CuCaP₂O₇ in P2₁/c
functional: r2SCAN
average volume per atom: 11.8 Å³/atom
experimental value: volume = 11.77 Å³/atom (diffraction)

LaCoGe3 in I4mm
functional: r2SCAN+rVV10
average volume per atom: 18.4 Å³/atom
experimental value: volume = 18.67 Å³/atom (diffraction)

monoclinic WCaSr₂O₆
functional: revPBE
average volume per atom: 14.5 Å³/atom
experimental value: volume = 13.84 Å³/atom (293 K, diffraction)

PbMg₂ in Fm3̄m
functional: HSE06
average volume per atom: 26.6 Å³/atom
experimental value: volume = 26.38 Å³/atom (293 K, diffraction)

Ti₃GeC₂ MAX phase
functional: PBE
average volume per atom: 12.4 Å³/atom

La2ZrS5 in Pnma
functional: r2SCAN0
average volume per atom: 22.1 Å³/atom
experimental value: volume = 21.71 Å³/atom (100 K, diffraction)

ilmenite TiNiO₃
functional: vdW-DF-cx
average volume per atom: 9.9 Å³/atom
experimental value: volume = 10.11 Å³/atom (diffraction)

alpha-IrLi₂O₃ in C2/m
functional: revPBE
average volume per atom: 9.5 Å³/atom

AlHfAu₂ in Fm3̄m
functional: r2SCAN+D3
average volume per atom: 17.5 Å³/atom

orthorhombic YFeO3 in Pnma
functional: vdW-DF3-opt2
average volume per atom: 11.2 Å³/atom
experimental value: volume = 11.19 Å³/atom (diffraction)

Pd₃Gd in Pm3̄m
functional: r2SCAN+D4
average volume per atom: 17.3 Å³/atom
experimental value: volume = 16.98 Å³/atom (diffraction)

ZrSiO4 in I41/amd
functional: r2SCAN
average volume per atom: 10.9 Å³/atom
experimental value: volume = 10.88 Å³/atom (diffraction)